Calculated properties

Ga4P2AsSb in Cm / GFN1-xTB (tight binding) / θ_D from the mean sound velocity: 299.1 K
HfSnO4 in Cmmm, +4.5% shear strain between [010] and [001] / GW (G0W0 from LDA) / computed band gap E_g: 4.23 eV
Ca2TiVO6 in P4/mmm / SevenNet-l3i5 (machine-learned potential) / bulk modulus K: 172 GPa
rhombohedral Ba2BiTaO6, +0.8% (0001) biaxial strain / r²SCAN / computed band gap E_g: 2.91 eV [measured: Ba2BiTaO6 (R-3): band gap 3.2 eV (film, 40 nm, optical absorption)]
CaHfSb2S2 in P4mm / r²SCAN / ΔE_f: -1.13 eV per atom
raspite-type PbWO4, uniaxial strain ε = +0.5% along [100] / GGA-PBE / harmonic average of the effective mass of holes over crystal directions: 0.769 m₀ / total energy per atom referenced to zero strain: 0.014 meV/atom / longitudinal stress in uniaxial tension (+) or compression (−): 0.233 GPa
Ba2MnFeO6 in P4/mmm / SevenNet-0 (machine-learned potential) / bulk modulus K: 125 GPa
Co4Ni3Cu in Pmmm, at 4 gigapascals / r²SCAN / magnetization M: 1.17 μB/atom
Fe3Pt2Co3 in P-4m2, -0.5% (001) biaxial strain / GGA-PBE / cell volume per atom: 12.6 A^3/atom
Sc5AlN6 in P31m / vdW-DF-cx / harmonic average of the effective mass of holes over crystal directions: 0.376 m₀
ZnF2 in Fm-3m / PBEsol+U / computed lowest direct band-gap energy E_dir: 4.276 eV [measured: ZnF2 (P42/mnm): band gap 7.0 eV]
Pb3S2Se in P-3m1 / PET-OMAD-S (machine-learned potential) (remark: without LO-TO splitting) / highest-frequency Γ mode without LO–TO splitting: 205 cm^-1
Mo4SSe7 in Cm, at 2 gigapascals / PBE0@PBE / computed band gap E_g: 1.66 eV
TaWS8 in P422 / LDA / cell volume per atom: 17.6 A^3/atom
CdZn3O4 in P4/mmm / rev-vdW-DF2 (remark: doubtful) / DOS within ~0.2 eV of E_F: 0.009 states/eV per atom
SnGeSi2O8 in Pm, uniaxial strain ε = +1.6% along [001] / PBE0@PBE / computed lowest direct band-gap energy E_dir: 4.976 eV
AsF5 in P63/mmc / r2SCAN+D3(BJ) (remark: doubtful) / cell volume per atom: 13.8 A^3/atom [measured: volume 15.42 Å³/atom (diffraction)]
ZrVTe8 in P422, uniaxial strain ε = +0.5% along [110] / GGA-PBEsol / magnetization M: 0.07 μB/atom
NbSi6C7 in R3m, +1% (0001) biaxial strain / CHGNet 0.3.0 (machine-learned potential) / total energy per atom referenced to zero strain: 2.123 meV/atom / mean biaxial stress (tension positive): 3.119 GPa
V2TaNbO8 in C2/m / LDA / DOS within ~0.4 eV of E_F: 0.576 states/eV per atom / electron spin polarization in an energy window around E_F: 66.38 %
CaAl2Si2 in P-3m1, +1% biaxial strain in the (0001) plane / SevenNet-0 (machine-learned potential) / total energy per atom referenced to zero strain: 0.929 meV/atom / mean biaxial stress (tension positive): 0.699 GPa
Te in Pm-3m / r2SCAN+rVV10 / cell volume per atom: 32.0 A^3/atom [measured: Te (P3121): volume 33.99 Å³/atom (diffraction)]
MnB2 in P6/mmm, (11-20) in-plane biaxial strain of -3.6%, no out-of-plane cell relaxation / r²SCAN (remark: not the ground state) / frequency of the lowest Γ-point optical mode (negative values denote imaginary frequencies): 350.3 cm^-1
VSiC2 in P63mc, -0.75% uniaxial strain along [1-100] / r²SCAN / cell volume per atom: 10.9 A^3/atom
K2S in P63/mmc / MACE-MPA-0 (machine-learned potential) / cell volume per atom: 29.7 A^3/atom [measured: K2S (Fm-3m): volume 33.65 Å³/atom (diffraction)]
PtTi in Pm-3m, keeping the NiTi lattice / GGA-PBEsol / DOS within ~0.2 eV of E_F: 1.248 states/eV per atom / mean carrier speed at the Fermi energy: 4.565 10⁵ m/s / elastic constant C11: 322.5 GPa / elastic constant C12: 445.1 GPa / elastic constant C44: 116.9 GPa
WZ AlAs / GGA-PBEsol / computed lowest direct band-gap energy E_dir: 1.705 eV [measured: AlAs (F-43m): smallest direct gap 3.0 eV (298 K)]
Pb8S6SeTe in R-3m, uniaxial strain ε = -1.5% along [0001] / SCAN / computed band gap E_g: 0.50 eV
TiSi3O8 in C2/m / GGA-PBE / ΔE_f: -2.65 eV per atom
SbP, sheet, +1.5% biaxial strain in its plane / GGA-PBE / computed band gap E_g: 0.44 eV
CeIr3 in R-3m / PET-OMat-S (machine-learned potential) / cell volume per atom: 18.1 A^3/atom [measured: volume 17.65 Å³/atom (diffraction)]
TiSSe, sheet / rSCAN (remark: doubtful) / work function Φ: 5.57 eV